1. SiO<sub>2</sub> (silica) (C222<sub>1</sub>), under uniaxial strain of +3% in the [001] direction: r2SCAN unit-cell edge length a 4.991 Å, b lattice parameter 8.732 Å, c 8.457 Å, density 2.165 g cm⁻³, mean nearest-neighbour distance 1.609 Å, minimum first-shell coordination distance d<sub>min</sub> of O 1.606 Å; vs measured: SiO2 (C2221): a = 5.034, b = 8.755, c = 8.212 Å (diffraction, on the paper's own axes); unstrained SiO2 (α-tridymite, C2221): density 2.26 g/cm³
2. intermetallic GdGaAl<sub>3</sub> (I4mm): PBEsol magnetic moment per atom 1.4 Bohr magnetons per atom
3. ScAl<sub>2</sub>N<sub>3</sub> (scandium aluminum nitride) (P-6m2), under uniaxial strain of +0.75% in the [1-100] direction: r2SCAN computed energy band gap 2.9 eV
4. ordered HfAuIn<sub>0.25</sub>Ga<sub>0.75</sub> (P-43m): PBEsol bulk modulus 134 GPa
5. MoP (I41md): BEEF-vdW N(E) within ~0.2 eV of E<sub>F</sub> 0.619 states/eV per atom, mean magnitude of the group velocity on the Fermi surface 3.881 10⁵ m/s
6. In<sub>3</sub>N<sub>2</sub> (indium nitride) (R-3m): r2SCAN+D3(BJ) computed energy band gap 0.0 eV
7. YNbS<sub>4</sub> (yttrium niobium sulfide) (P2/c): vdW-DF2 (remark: doubtful: it includes the strain energy of another functional's geometry) formation energy -1.6 eV per atom
8. intermetallic Rh<sub>2</sub>IrCu<sub>3</sub> (Amm2): LDA N(E) within ~0.4 eV of E<sub>F</sub> 1.121 states/eV per atom
9. SrNbNO<sub>2</sub> (I4cm), under uniaxial strain of +0.5% in the [110] direction: PBEsol (remark: without LO-TO splitting) highest-frequency Γ mode without LO–TO splitting 903 cm^-1
10. Cs2Cd2SnTe4 (C2/m): DD-RSH-CAM computed energy band gap 1.8 eV
11. Au<sub>2</sub>ZnSb (gold zinc antimonide) (R3m): MACE-MPA-0 (machine-learned potential) volume per atom 21 Å³ per atom
12. BaCaScNbO<sub>6</sub> (F-43m): LDA (remark: doubtful: it includes the strain energy of another functional's geometry) formation energy -3.4 eV per atom